Simulation summary

Within DFT (PBEsol), monoclinic LaYO3 [P21/m] is found to have a density of 6.290 g/cm³, a mean distance to the nearest neighbour of 2.273 Å, a lattice constant a of 5.858 Å, a lattice constant b of 3.757 Å, a lattice constant c of 6.618 Å and a β of the conventional cell of 90.66 °. rhombohedral SrBi2O4 [R-3m] (+1.5% uniaxial strain along [11-20]) was studied in rVV10, where its volume equals 19.8 Å³/atom. Within GW (G0W0@r2SCAN), Ba3NiO4 [I4/mmm] (on the lattice of Ba3PtO4) is found to have a theoretical smallest direct gap of 2.737 eV. cubic Sn5Si3 [P-43m] was studied in GFN1-xTB (tight binding), where its volume equals 28.9 Å³/atom. trigonal Sc2BAlN4 [P3m1] was studied in SCAN+rVV10, where its theoretical band gap equals 2.89 eV. rhombohedral P2Te2S [R-3m] was studied in MACE-MPA-0 (machine-learned potential) (remark: doubtful: it includes the strain energy of another functional's geometry), where its formation energy equals 0.20 eV/atom. tetragonal Cs2MgPbSe4 [I-42m] (on the lattice of Cs2MgPbTe4) was studied in LDA+SOC, where its theoretical smallest direct gap equals 0.923 eV. rhombohedral GaAl6As7 [R3m] was studied in vdW-DF3-opt2, where its mean electron effective mass equals 0.10 m_e. tetragonal Fe2B [I4/mcm] (at 16 GPa) was studied in v2-sregTM, where its density of states within about 0.2 eV of the Fermi level equals 0.627 states/eV per atom, its spin polarisation near the Fermi level equals -14.74 % and its largest spin moment on one atom equals 1.986 μB. Experimentally, Fe2B (tetragonal CuAl2-type, I4/mcm) at ambient pressure has an ordered moment of 1.9 μB (for Fe). orthorhombic GaAlSb2 [Pmm2] was studied in PET-MAD-S 1.6 (machine-learned potential), where its formation energy equals -0.25 eV/atom. tetragonal Zn2PAt [I-42d] was studied in DFT (PBEsol), where its lowest optical phonon at the zone centre (negative if imaginary) equals 45.39 cm⁻¹. Within DFT (PBEsol), tetragonal Rb2HgGeSe4 [I-42m] is found to have a theoretical band gap of 1.43 eV.